Computed values

We ran DFT-LDA on the (100) surface of B20 PtAl (P213) and found that its work function Φ is 4.69 eV. When the ScCu3(100) surface (Pm-3m) is calculated with r2SCAN meta-GGA, the work function Φ is 2.82 eV. We ran r2SCAN+rVV10 on K2NiF4-type Rb2ZnF4 (I4/mmm) and found that its mass per unit volume is 4.54 g/cm3 and its cohesive energy is 3.89 eV per atom. When Ba2Fe2OS2F2 (I4/mmm) is calculated with r2SCANh, the volume per atom is 18.0 Å3/atom. In experiments on it, the volume is 18.03 Å³/atom (diffraction). When the NaYS4(110) surface (P4/nbm) is calculated with r2SCAN+rVV10, the specific surface energy is 0.62 J/m^2. We ran r2SCAN+U on ZrMoO4 (I4_1/amd) and found that its maximum local magnetic moment is 1.31 μB, its μ0M is 0.37 T and its magnetic energy difference ΔE = E_other − EFM (lowest-energy other order) is 1 meV per magnetic atom. When Sr2YbTaO6 (P21/c) is calculated with r2SCAN meta-GGA (remark: the magnetic order is undecided), the maximum local magnetic moment is 0.94 μB and the μ0M is 0.00 T. When bismuth iridate (Fd-3m) is calculated with DFT (PBEsol), the mass per unit volume is 11.10 g/cm3, the E_hull (compound itself excluded from the hull) is -17 meV per atom and the density of states at the Fermi energy is 0.38 per eV per atom. When Ti3Cu2 (P4/nmm) is calculated with r2SCAN meta-GGA, the modulus of rigidity is 58 GPa and the modulus of elasticity in tension is 152 GPa. We ran r2SCAN meta-GGA on the zinc-blende indium arsenide(110) surface (remark: on (110), C next to In, H to As) and found that its Ea(CH4(g) dissociative adsorption, r2SCAN) is 1.779 eV and its energy of dissociatively adsorbed CH4 with adjacent fragments, using the r²SCAN functional is 0.61 eV. When lithium aluminate (I4_1/amd) is calculated with G0W0 with the Bethe-Salpeter equation (from r2SCAN) (remark: estimated for the indirect exciton, with the direct one at 9.41 eV), the calculated optical gap E_opt from G_0W_0 plus the Bethe-Salpeter equation is 9.18 eV. When the LaAsP4(100) surface (P2_1/m) is calculated with r2SCAN+rVV10, the VBM depth below vacuum is 4.32 eV.